DFT results

Q: What does DFT-HSE06 give for CdZn₄S₃Se₂ [I4mm, tetragonal]?
A: The energy of formation is -0.62 eV per atom.

Task: estimate the DFT-PBEsol result for AlCuNiZr [P3̄m1, trigonal].
Answer: energy of formation -0.52 eV per atom

Task: estimate the DFT-r2SCAN result for Hf5ZrO6 [P-6] (+1.5% shear strain between [1-100] and [0001]).
Answer: lowest optical phonon at the zone centre (negative if imaginary) 129.7 cm⁻¹

Q: What does r²SCAN+rVV10 give for MoOBr₂I₂ [C2/m, monoclinic]?
A: The density of states within about 0.2 eV of the Fermi level is 0.273 states/eV per atom.

Q: What does optB86b-vdW give for SrBaF₂ [R3̄m, rhombohedral] (+3% biaxial strain in the (0001) plane)?
A: The density of states within about 0.2 eV of the Fermi level is 0.261 states/eV per atom, the mean Fermi velocity is 2.649 10⁵ m/s, the energy relative to the unstrained cell is 9.549 meV/atom and the mean in-plane stress, positive in tension is 1.869 GPa.

Q: What does DFT (LDA) give for GaAlTa₈Ge₂ [P422, tetragonal] (+2.4% biaxial strain in the (001) plane, other dimensions held)?
A: The density of states within about 0.4 eV of the Fermi level is 0.644 states/eV per atom.

Q: What does DFT-HSE06 give for Bi4O7 [P-1] (+1% biaxial strain in the (001) plane)?
A: The calculated smallest direct gap is 2.384 eV.
In the lab, unstrained Bi4O7 (P-1) shows a band gap of 1.89 eV (optical gap quoted from earlier work).

Q: What does DFT-PBEsol give for GaPt₂Sc [I4/mmm, tetragonal]?
A: The calculated band gap is 0.00 eV.